Calculated properties

## sinoite (Si2N2O), -4.5% equibiaxial strain in (010)
LDA results
theoretical smallest direct gap: 5.835 eV

## KNbO3 (potassium niobium oxide) (#38)
SevenNet-l3i5 (machine-learned potential) results
lowest optical phonon at the zone centre (negative if imaginary): 35.76 cm⁻¹

## HfMoO4 (hafnium molybdenum oxide) (#14)
r²SCAN results
net moment: 0.33 μB/atom

## Co-Pd compound CoPd (#166), P = 6 GPa
MEAM (force field) results
volume: 12.9 Å³/atom

## NiAs-type MoN (P63/mmc)
PBEsol results
volume: 9.8 Å³/atom
experiment: MoN (P63mc): volume = 10.01 Å³/atom (diffraction)

## Mg5Cd2O7 (magnesium cadmium oxide) (#166)
MACE-MPA-0 (machine-learned potential) results
energy of formation: -2.31 eV/atom

## NaYAsBr (#160)
r²SCAN results
theoretical band gap: 2.49 eV

## ZnSnCTe (#24), (001) in-plane biaxial strain of +2%, no out-of-plane cell relaxation
PET-OMat-S (machine-learned potential) results
energy relative to the unstrained cell: 8.016 meV/atom
mean in-plane stress, positive in tension: 2.738 GPa

## KTiPI (#160)
PBEsol results
density: 3.923 g/cm³
mean distance to the nearest neighbour: 2.764 Å
lattice constant a: 3.893 Å
lattice constant c: 23.69 Å
mean distance from the I site to its 3 nearest neighbours: 3.015 Å

## SnGe7Si4 (#156)
GFN1-xTB (tight binding) results
elastic constant C44: 23.49 GPa

## Fe-Co-Au compound Fe2Co3Au3 (#47), P = 4 GPa
PBE results
lattice constant a: 3.776 Å
lattice constant b: 3.803 Å
lattice constant c: 7.570 Å
density: 13.43 g/cm³
mean distance to the nearest neighbour: 2.608 Å
shortest distance from Fe to its first shell of neighbours: 2.570 Å

## PbSnTe2 (Pmma), -1% biaxial strain in the (001) plane
PBEsol results
remark: doubtful
density of states within about 0.2 eV of the Fermi level: 0.123 states/eV per atom

## Cu-In compound CuIn (#123), initial space group Cmmm
PBEsol results
energy of formation: 0.11 eV/atom

## TiVO4 (titanium vanadium oxide) (#65), [010] axis strained uniaxially by -1%
PBE results
theoretical band gap: 0.00 eV

## ordered Mg0.5Zn0.5SnO2 (#99)
r²SCAN+rVV10 results
theoretical smallest direct gap: 1.722 eV

## TaOS (Pmn21), at 3 GPa
PBE results
volume: 15.3 Å³/atom

## Mn-Fe-Co compound MnFe2Co9 (#123)
PBE results
density of states within about 0.4 eV of the Fermi level: 1.301 states/eV per atom
spin polarisation near the Fermi level: -30.51 %
largest spin moment on one atom: 2.607 μB

## NaMo3Se3 (sodium molybdenum selenide) (#176), -0.5% equibiaxial strain in (11-20)
PBE results
energy relative to the unstrained cell: 0.546 meV/atom
mean in-plane stress, positive in tension: -0.700 GPa

## Nb2MoRu9 (P4/mmm)
PET-OMat-S (machine-learned potential) results
elastic constant C44: 164.6 GPa
Poisson's ratio (Hill average): 0.298
longitudinal speed of sound in a polycrystal: 6.148 km/s
transverse speed of sound in a polycrystal: 3.299 km/s
elastic Debye temperature: 448.2 K

## Al2B2N3Sb (#38)
PET-OMAD-S (machine-learned potential) results
volume: 14.2 Å³/atom

## ordered Cd0.6Zn0.4S0.6Se0.4 (#8)
PBEsol results
volume: 23.7 Å³/atom

## Sn2Sb2O7 (#14)
HSE06@PBE results
theoretical band gap: 2.49 eV

## Cd2SSe (R-3m)
PET-OMat-S (machine-learned potential) results
volume: 22.3 Å³/atom

## Si4C (#12), P = 6 GPa
PBEsol results
lattice constant a: 11.56 Å
lattice constant b: 3.514 Å
lattice constant c: 8.600 Å
density: 2.705 g/cm³
mean distance to the nearest neighbour: 2.036 Å
shortest distance from C to its first shell of neighbours: 1.868 Å